At the HSEsol level, C54 TiSi2 (uniaxial [100] strain of +2.4%) (remark: without LO-TO splitting) shows a maximum zone-center phonon frequency (no LO-TO splitting) of 456 cm^-1.

According to HSE06, EuAgSeF (space group P4/nmm) (uniaxial [110] strain of +2%) (remark: without LO-TO splitting) has a maximum zone-center phonon frequency (no LO-TO splitting) of 273 cm^-1.

At the PBEsol+SOC level, HfPdGa (space group P-6m2) (remark: without LO-TO splitting) shows a maximum zone-center phonon frequency (no LO-TO splitting) of 233 cm^-1.

At the SOGGA11 level, ordered InP0.2As0.8 (space group I-4m2) (remark: without LO-TO splitting) shows a maximum zone-center phonon frequency (no LO-TO splitting) of 291 cm^-1.

According to PBEsol, Rb2NaMgF6 (space group Fm-3m) (remark: without LO-TO splitting) has a maximum zone-center phonon frequency (no LO-TO splitting) of 436 cm^-1.

According to PET-OMat-S (machine-learned potential), V5MoN6 (space group P-62m) (remark: without LO-TO splitting) has a maximum zone-center phonon frequency (no LO-TO splitting) of 673 cm^-1.

At the PET-OMAD-S+D3(BJ) (machine-learned potential) level, BeCdHg2Te4 (space group P-42m) (remark: without LO-TO splitting) shows a maximum zone-center phonon frequency (no LO-TO splitting) of 437 cm^-1.

At the CHGNet 0.3.0 (machine-learned potential) level, AuAg2 (space group C2/m) (remark: without LO-TO splitting) shows a maximum zone-center phonon frequency (no LO-TO splitting) of 119 cm^-1.

According to r2SCAN, ZrIr2Zn (space group P4/mmm) (-0.75% (110) biaxial strain) (remark: without LO-TO splitting) has a maximum zone-center phonon frequency (no LO-TO splitting) of 228 cm^-1.

At the PBEsol level, LiZn2GaMg (space group I-4m2) (remark: without LO-TO splitting) shows a maximum zone-center phonon frequency (no LO-TO splitting) of 268 cm^-1.

At the HSE06 level, VMnRu2 (space group P4/mmm) (remark: without LO-TO splitting) shows a maximum zone-center phonon frequency (no LO-TO splitting) of 294 cm^-1.

According to r2SCAN, CdZnSi2As4 (space group I-4) (+1% (100) biaxial strain) (remark: without LO-TO splitting) has a maximum zone-center phonon frequency (no LO-TO splitting) of 388 cm^-1.

At the SevenNet-0 (machine-learned potential) level, TaNbMo (space group Imma) (remark: without LO-TO splitting) shows a maximum zone-center phonon frequency (no LO-TO splitting) of 263 cm^-1.

At the r2SCAN level, Sr2ZnPbTe4 (space group P2/m) (remark: without LO-TO splitting) shows a maximum zone-center phonon frequency (no LO-TO splitting) of 146 cm^-1.

At the PBEsol level, TiV2 (space group I4/mmm) (remark: without LO-TO splitting) shows a maximum zone-center phonon frequency (no LO-TO splitting) of 268 cm^-1.

When BaO (Fm-3m) is measured, the highest zone-centre phonon is 146 cm⁻¹ (infrared TO mode). According to SevenNet-0 (machine-learned potential), BaO (space group P42/mnm) (remark: without LO-TO splitting) has a maximum zone-center phonon frequency (no LO-TO splitting) of 351 cm^-1.

According to r2SCAN+D3(BJ), LaBrI2 (space group P21/m) (remark: without LO-TO splitting) has a maximum zone-center phonon frequency (no LO-TO splitting) of 139 cm^-1.

According to r2SCAN, AuMg3Zn2 (space group Amm2) (remark: without LO-TO splitting) has a maximum zone-center phonon frequency (no LO-TO splitting) of 312 cm^-1.

According to PET-OMat-S (machine-learned potential), Zn4SSe3 (space group P3m1) (at 3 GPa) (remark: without LO-TO splitting) has a maximum zone-center phonon frequency (no LO-TO splitting) of 317 cm^-1.

At the r2SCAN level, ordered InAs0.75Sb0.25 (space group R3m) (-0.5% (0001) biaxial strain) (remark: without LO-TO splitting) shows a maximum zone-center phonon frequency (no LO-TO splitting) of 220 cm^-1.

According to PET-OMat-S (machine-learned potential), Rb2WOCl5 (space group I4mm) (+1.5% uniaxial strain along [001], other dimensions held) (remark: without LO-TO splitting) has a maximum zone-center phonon frequency (no LO-TO splitting) of 875 cm^-1.

According to r2SCAN, InAl2NAs2 (space group I-4m2) (remark: without LO-TO splitting) has a maximum zone-center phonon frequency (no LO-TO splitting) of 463 cm^-1.

According to r2SCAN+D3(BJ), Nb3MoS8 (space group R3m) (+3% biaxial strain parallel to (0001), zero out-of-plane strain) (remark: without LO-TO splitting) has a maximum zone-center phonon frequency (no LO-TO splitting) of 389 cm^-1.

At the r2SCAN level, BaSrLaRuO6 (space group R3) (uniaxial [11-20] strain of -1.5%) (remark: not the ground state; without LO-TO splitting) shows a maximum zone-center phonon frequency (no LO-TO splitting) of 730 cm^-1.

At the r2SCAN level, Si4GeC3 (space group P-43m) (+1.6% (001) biaxial strain) (remark: without LO-TO splitting) shows a maximum zone-center phonon frequency (no LO-TO splitting) of 655 cm^-1.

At the r2SCAN level, PbSnS2 (space group R-3m) (remark: without LO-TO splitting) shows a maximum zone-center phonon frequency (no LO-TO splitting) of 229 cm^-1.

According to PBEsol, NaGaSiO4 (space group I-4) (remark: without LO-TO splitting) has a maximum zone-center phonon frequency (no LO-TO splitting) of 912 cm^-1.

According to r2SCAN+D4, RbInO2 (space group R-3m) (remark: without LO-TO splitting) has a maximum zone-center phonon frequency (no LO-TO splitting) of 485 cm^-1.

According to PBEsol, ordered Sn0.5Si0.5O2 (space group I41/a) (remark: without LO-TO splitting) has a maximum zone-center phonon frequency (no LO-TO splitting) of 880 cm^-1.

According to PBEsol, NaLi2Bi (space group R3m) (remark: without LO-TO splitting) has a maximum zone-center phonon frequency (no LO-TO splitting) of 371 cm^-1.

At the PBEsol level, LiF2 (space group P-1) (remark: without LO-TO splitting) shows a maximum zone-center phonon frequency (no LO-TO splitting) of 743 cm^-1.

At the PBEsol level, CsAlBiH (space group P3m1) (remark: without LO-TO splitting) shows a maximum zone-center phonon frequency (no LO-TO splitting) of 1583 cm^-1.